We ran PBE+D3 on rock salt zinc oxide and found that its volume is 10.0 Å³ per atom. In experiments on ZnO (P63mc), the volume is 11.90 Å³/atom (298 K, diffraction).
When zinc blende SiGe (F4̄3m) is calculated with GGA-PBEsol, the volume is 21.3 Å³ per atom.
We ran GGA-PBEsol on orthorhombic indium gallium aluminum phosphide (In₅GaAl₂P₈) (Fmm2) and found that its volume is 23.3 Å³ per atom.
We ran RPBE on MgTe (F-43m) and found that its volume is 35.5 Å³ per atom. In experiments on MgTe (P63mc), the volume is 33.00 Å³/atom (diffraction).
We ran MACE-MPA-0 (machine-learned potential) on rutile HfO2 (P42/mnm) and found that its volume is 12.7 Å³ per atom. In the lab, HfO2 (P21/c) shows a volume of 11.53 Å³/atom (diffraction).
When monoclinic NbW₃S₃Se₄Te (Cm) is calculated with r2SCAN+D3(BJ), the volume is 20.5 Å³ per atom.
We ran GGA-PBEsol on rhombohedral antimony (R3̄m) and found that its volume is 29.8 Å³ per atom. Measurements on Sb (R-3m) find a volume of 29.99 Å³/atom (78 K, diffraction).
When tetragonal indium aluminum arsenide (In₂AlAs₃) (I4̄m2) is calculated with GGA-PBEsol, the volume is 26.2 Å³ per atom.
When β-tridymite SiO2 (P63/mmc) is calculated with r2SCAN+D3(BJ), the volume is 16.8 Å³ per atom. Measurements on it find a volume of 15.23 Å³/atom (diffraction).
When orthorhombic cadmium mercury sulfide (CdHgS₂) (Pmn2₁) is calculated with PET-MAD-S 1.6 (machine-learned potential), the volume is 25.8 Å³ per atom.
When rhombohedral PZT 50/50 (R3m) is calculated with GGA-PBEsol, the volume is 13.3 Å³ per atom.
We ran SevenNet-l3i5 (machine-learned potential) on GaAl4P2Sb3 (R3m) and found that its volume is 25.9 Å³ per atom.
We ran GGA-PBE on fcc strontium and found that its volume is 54.7 Å³ per atom. In the lab, it shows a volume of 56.32 Å³/atom (diffraction).
When cubic hafnium cobalt silicide (HfCoSi) (F4̄3m) is calculated with PET-OMat-S (machine-learned potential), the volume is 16.1 Å³ per atom.
When tetragonal Pb₂Sn₂Se₃S (I4/mmm) is calculated with DFT-LDA, the volume is 26.0 Å³ per atom.
We ran rigid-ion Morse (force field) on BaSrTi2O6 (Fm-3m) and found that its volume is 12.5 Å³ per atom.
When trigonal Al₆As₅P (P31m) is calculated with GGA-PBE, the volume is 23.1 Å³ per atom.
We ran SevenNet-0 (machine-learned potential) on monoclinic manganese cobalt zinc fluoride (MnCo₂ZnF₈) (Pm) and found that its volume is 12.6 Å³ per atom.
When TiP-type zirconium monoarsenide (P6₃/mmc) is calculated with MACE-MPA-0 (machine-learned potential), the volume is 20.5 Å³ per atom. Experimentally, it has a volume of 20.16 Å³/atom (diffraction).
When GaAl5AsP5 (Cm) is calculated with GGA-PBE, the volume is 16.8 Å³ per atom.
We ran GGA-PBEsol on orthorhombic titanium niobium boride (TiNbB₂) (Amm2) and found that its volume is 10.8 Å³ per atom.
We ran GGA-PBE on trigonal indium aluminum antimonide (InAl₂Sb₃) (P3m1) and found that its volume is 32.2 Å³ per atom.
When PtNi2Cu2Al5 (P3m1) is calculated with SevenNet-l3i5 (machine-learned potential), the volume is 14.4 Å³ per atom.
When LaAgO2 (R-3m) is calculated with GGA-PBEsol, the volume is 19.0 Å³ per atom.
We ran GGA-PBEsol on hexagonal hafnium zirconium nitride (HfZrN₂) (P6̄m2) and found that its volume is 11.6 Å³ per atom.
We ran DFT-LDA on tetragonal cupric oxide (P4₂/mmc) and found that its volume is 10.3 Å³ per atom. When CuO (C2/c) is measured, the volume is 10.11 Å³/atom (diffraction).
When monoclinic scandium aluminate (C2/m) is calculated with rigid-ion Morse (force field), the volume is 10.4 Å³ per atom. When ScAlO3 (Pnma) is measured, the volume is 9.30 Å³/atom (293 K, diffraction).
We ran GGA-PBEsol on tetragonal cesium potassium fluoride (CsKF₂) (P4/mmm) and found that its volume is 23.2 Å³ per atom.
When tetragonal In₄AsP₂Sb (P4̄2m) is calculated with GGA-PBEsol, the volume is 28.3 Å³ per atom.
We ran GGA-PBE on cubic Pb₃SiGe₄ (P4̄3m) and found that its volume is 30.0 Å³ per atom.
We ran GGA-PBE on rhombohedral aluminum gallium nitride (AlGaN₂) (R3̄m) and found that its volume is 9.1 Å³ per atom.
We ran GGA-PBEsol on Hf4ZrSc3Si4Ge4 (Cm) and found that its volume is 17.6 Å³ per atom.